First-principles data

Cs2TiWBr6 (space group P-3m1) was studied in PET-MAD-S 1.6 (machine-learned potential), where its elastic constant C44 equals 17.68 GPa, its Poisson's ratio (Voigt–Reuss–Hill average) equals 0.256, its vL (polycrystal) equals 2.609 km s⁻¹, its transverse acoustic velocity vT in polycrystalline form equals 1.494 km s⁻¹ and its θD^el equals 158.2 K.
Within vdW-DF, Mo2Pt (space group R32) is found to have a formation energy from the elements of -0.1 eV per atom.
Cs4I3Br (space group Im-3m) was studied in GGA-PBE, where its V/N equals 49 Å³ per atom.
Within HSE06@PBE, MoS2Se2W (space group Pm) (ε_biax = +3% in the (001) plane) is found to have a calculated direct band gap of 1.737 eV. In experiments on MoS2Se2W (alloy, P63/mmc), the optical gap is 1.74 eV (nanostructure, UV-Vis absorbance).
CCrSiTi (space group R3m) was studied in AM05, where its calculated band gap equals 0.0 eV.
low quartz (silica) was studied in SevenNet-0 (machine-learned potential), where its Voigt–Reuss–Hill shear modulus equals 43.27 GPa, its Hill-averaged Young's modulus equals 91.55 GPa, its elastic constant C11 equals 82.44 GPa, its elastic constant C12 equals -0.79 GPa, its elastic constant C13 equals 13.56 GPa and its elastic constant C33 equals 96.78 GPa. In the lab, it shows a shear modulus of 45 GPa (quartz), a Young's modulus of 76 GPa (quartz, single crystal, whisker, tensile along whisker axis), a C11 of 86.74 GPa (quartz, single crystal, 298 K), a C12 of 6.72 GPa (α-quartz, single crystal, 298 K, isothermal, constant field), a C13 of 11.9 GPa (experiment quoted from Kushibiki et al.) and a C33 of 105.9 GPa (α quartz, single crystal).
Within GGA-PBE, AlBN2 (space group P3m1) (ε_biax = -1.5% in the (0001) plane) is found to have a calculated band gap of 4.0 eV.
Within GGA-PBE, Ge3N8Si3 (space group Imm2) is found to have an orientationally averaged effective hole mass (harmonic average) of 0.769 m_0.